DFT results

## Mo3Sb5Te2 (I4/mmm)
r²SCAN+rVV10 results
average volume per atom: 22 Å3/atom

## monoclinic TiAl8Li8O18 (No. 12)
r²SCAN results
average volume per atom: 8 Å3/atom

## monoclinic Ti16AgLu15O56 (No. 12)
r²SCAN results
average volume per atom: 11 Å3/atom

## trigonal CrHf2Sc6C8 (No. 162)
r²SCAN results
average volume per atom: 13 Å3/atom

## orthorhombic Tm2Te3 (No. 70)
r²SCAN results
average volume per atom: 34 Å3/atom

## tetragonal VNa2KO4 (No. 121)
r²SCAN results
average volume per atom: 15 Å3/atom

## LaIn3S6 (P21/m)
HSE results
average volume per atom: 22 Å3/atom

## hexagonal La2Si (No. 189)
r²SCAN results
average volume per atom: 29 Å3/atom

## NbAg (P4/nmm)
r²SCAN results
average volume per atom: 18 Å3/atom

## monoclinic Sn5Pt3Pb4O24 (No. 3)
r²SCAN+rVV10 results
average volume per atom: 12 Å3/atom

## trigonal Ta2Sr4O9 (No. 165)
HSE results
average volume per atom: 15 Å3/atom

## GaSe (P-3m1)
vdW-DF-cx results
average volume per atom: 25 Å3/atom
lab value: GaSe (P63/mmc): volume 24.24 Å³/atom (diffraction)

## cubic Cs2B6H6 (No. 225)
r²SCAN results
average volume per atom: 16 Å3/atom
lab value: volume 15.62 Å³/atom (diffraction)

## LiZnScO3 (Pnma)
r²SCAN+rVV10 results
average volume per atom: 10 Å3/atom

## tetragonal Sn2CdMgP4 (No. 82)
HSEsol results
average volume per atom: 25 Å3/atom

## orthorhombic Ga4Zn2Cu6Hf (No. 71)
r²SCAN results
average volume per atom: 14 Å3/atom

## monoclinic Co2SrF6 (No. 8)
r²SCAN results
average volume per atom: 14 Å3/atom

## Ca2LaYGa2O8 (P21/m)
r²SCAN results
average volume per atom: 15 Å3/atom

## CsGe2Ta8Te8 (C222), no spin
r²SCAN+rVV10 results
average volume per atom: 28 Å3/atom

## hexagonal ZnTa2HfC2 (No. 194)
r²SCAN results
average volume per atom: 14 Å3/atom

## orthorhombic OsC2O2I2 (No. 43)
r²SCAN+rVV10 results
average volume per atom: 22 Å3/atom

## cubic ScCoTe (No. 216)
rev-vdW-DF2 results
average volume per atom: 18 Å3/atom

## cubic ZnCo2Mn (No. 225)
r²SCAN results
average volume per atom: 12 Å3/atom

## LaY2O4 (R-3m)
r²SCAN+rVV10 results
average volume per atom: 15 Å3/atom

## tetragonal ZrMgN2 (No. 141)
r²SCAN results
average volume per atom: 11 Å3/atom

## trigonal Nb2Mn4O9 (No. 165)
r²SCAN+U results
average volume per atom: 12 Å3/atom
lab value: volume 11.77 Å³/atom (diffraction)

## hexagonal Sn2Ti5B8 (No. 187)
r²SCAN results
average volume per atom: 11 Å3/atom

## orthorhombic Ga7Mo16B16 (No. 25), non-spin-polarized
r²SCAN results
average volume per atom: 11 Å3/atom

## LiCa2I2Cl2F (P-1)
r²SCAN+rVV10 results
average volume per atom: 31 Å3/atom

## triclinic La13Cs11N2Se3S20 (No. 1)
r²SCAN results
average volume per atom: 32 Å3/atom

## tetragonal VMg2O4 (No. 91)
r²SCAN results
average volume per atom: 11 Å3/atom

## trigonal ThIn2N2 (No. 156)
r²SCAN results
average volume per atom: 21 Å3/atom